Calculated properties

crystal	space group	case	theory	remark	result	measured
tetragonal RbF₂	I4/mmm, no. 139	-	PET-MAD-S 1.6 (machine-learned potential)	-	atomic volume 19.1 A^3/atom	-
orthorhombic WRuAg₂	Ama2, no. 40	-	HSE06	doubtful: it includes the strain energy of another functional's geometry	formation energy 0.61 eV per atom	-
monoclinic Au₂HgSiS₂Se₂	C2, no. 5	using the Ag₂HgSiS₂Se₂ cell parameters	B3LYP+SOC	-	calculated E_gap 2.33 eV	-
triclinic Be₂Al₂Si₂P₅N	P1, no. 1	-	PET-OMat-S+D3(BJ) (machine-learned potential)	-	Voigt–Reuss–Hill shear modulus 62.56 GPa; Hill-averaged Young's modulus 156.1 GPa; maximum zone-centre vibrational frequency of the computational cell 705.5 cm⁻¹; energy of mixing ΔE_mix (reference states: BeAlSiN₃ and BeAlSiP₃, both in space group Cc) 130.5 meV/atom; Voigt-Reuss-Hill Poisson ratio ν_VRH 0.248; longitudinal wave speed cL in a polycrystal 8.419 km s⁻¹	-
hexagonal Ti₄O₂PSe	P-6m2, no. 187	-	LDA	-	atomic volume 12.1 A^3/atom	-
tetragonal NbTiC₂	P4/mmm, no. 123	-	r2SCAN	-	DOS within ~0.2 eV of EF 0.305 states/eV per atom; average Fermi velocity 6.656 10⁵ m/s; ħω_p (directional average) 6.064 eV; ħω_p,ab 6.007 eV; Drude plasma energy ħω_p along the c axis 6.174 eV; ρ0λ averaged over transport directions 9.662 10⁻¹⁶ Ω m²	-
SnSi3Ge4	R3m	-	r2SCAN	-	atomic volume 23.1 A^3/atom	-
wolframite-type gallium tantalate	-	+0.5% uniaxial deformation along [100]	HSE06	-	calculated E_gap 5.18 eV	unstrained GaTaO4 (P2/c): band gap 4.61 eV (powder, diffuse reflectance)
hexagonal BiCuO₂	P6₃/mmc, no. 194	-	r2SCAN	-	atomic volume 17.2 A^3/atom	-
cubic Ba₄PoTe₃	Pm-3m, no. 221	+0.8% (001) biaxial strain	PBEsol	-	calculated lowest direct bandgap 1.420 eV	-
cubic K₂CdF₆	Fm-3m, no. 225	-	PBEsol	-	longitudinal wave speed cL in a polycrystal 2.650 km s⁻¹; transverse sound velocity vt of the polycrystalline aggregate 1.102 km s⁻¹; Debye temperature from elastic wave velocities 147.4 K	-
monoclinic NiPt₅Cu₄Ga₂	C2/m, no. 12	under 12 GPa	LDA	-	atomic volume 12.4 A^3/atom	-
cubic FrCsPb₂F₆	Fm-3m, no. 225	-	PBEsol+SOC	doubtful: it includes the strain energy of another functional's geometry	formation energy -2.48 eV per atom	-
tetragonal LiFeCl₄	I-4, no. 82	-	PET-OMat-S (machine-learned potential)	doubtful: it relaxed to a cell whose proportions differ from the given one's by over 8%; without LO-TO splitting	maximum zone-center phonon frequency (no LO-TO splitting) 356 cm⁻¹	-
rhombohedral SrMgPd₂	R-3m, no. 166	-	r2SCAN	-	DOS within ~0.2 eV of EF 0.402 states/eV per atom; average Fermi velocity 5.993 10⁵ m/s; ħω_p (directional average) 5.155 eV; ħω_p,ab 5.717 eV; Drude plasma energy ħω_p along the c axis 3.788 eV; ρ0λ averaged over transport directions 14.15 10⁻¹⁶ Ω m²	-
Sc2InYN4	Cmmm	-	PBEsol	doubtful	one-third of the trace of the high-frequency dielectric tensor 10.35; direction-averaged n(0) 3.218	-